DFT results

According to HSE, LiNbO3-type TiMgO3 has a calculated band gap of 5.1 eV. Experiment gives TiMgO3 (R-3) a band gap of 3.7 eV (298 K).
At the PET-OMat-S (machine-learned potential) level, BiPd4Mn4Sb3 (P-43m) shows a bulk modulus of 91 GPa.
According to r²SCAN, Au4LuLa3O4 (I4mm) has a volume of 20 Å³/atom.
At the HSE level, Mg2Cd2STe3 (Pmm2) shows a formation energy of -0.9 eV/atom.
According to DD-r²SCANH, ScSO (Cm) has a calculated band gap of 3.1 eV.
According to GGA-PBEsol, B1 ScP has a volume of 18 Å³/atom. Experimentally, ScP (Fm-3m) has a volume of 18.74 Å³/atom (diffraction).
According to SCAN+rVV10, ZnCdO2 (Pmn2_1) has a calculated smallest direct gap of 0.407 eV.
According to HSEsol+SOC, BaCaAs2 (P-6m2) has a calculated smallest direct gap of 1.057 eV and a hole mass (harmonic mean over directions) of 0.581 m_e.